PBEsol predicts that zinc-blende cadmium sulfide (F-43m, cubic) has a volume of 24.8 Å³ per atom. As measured, CdS (F-43m) has a volume of 24.81 Å³/atom (diffraction).
r2SCAN predicts that rock-salt scandium arsenide (-1% biaxial strain in the (001) plane) has a volume of 20.2 Å³ per atom. In the lab, unstrained ScAs (Fm-3m) shows a volume of 20.39 Å³/atom (diffraction).